{"formula": "chloranil (C6Cl4O2)", "xc": "HSE06+D3", "V/N [Å3/atom]": 17.7, "measured": "volume = 17.01 Å³/atom (100 K, diffraction)"}
{"formula": "Ni3 Pt1 Si2", "sg": "No. 187", "xc": "DFT (r2SCAN)", "V/N [Å3/atom]": 11.9}
{"formula": "C2 W1", "sg": "No. 166", "xc": "PET-OMat-S (machine-learned potential)", "V/N [Å3/atom]": 8.7}
{"formula": "Ta2Co6B", "sg": "Fm-3m", "case": "no spin", "xc": "DFT-LDA", "V/N [Å3/atom]": 10.7}
{"formula": "Co2 Fe9 Pd1", "sg": "No. 123", "xc": "DFT (r2SCAN)", "V/N [Å3/atom]": 11.9}
{"formula": "Ca1 O10 Pb4 Sr1", "sg": "No. 1", "xc": "MACE-MPA-0 (machine-learned potential)", "V/N [Å3/atom]": 15.7}
{"formula": "Hf1 Se4 Sr2", "sg": "No. 139", "xc": "PET-MAD-S 1.6 (machine-learned potential)", "V/N [Å3/atom]": 29.3}
{"formula": "Ag3AuHg2O8", "sg": "P-1", "xc": "hybrid DFT (HSE06)", "V/N [Å3/atom]": 12.9}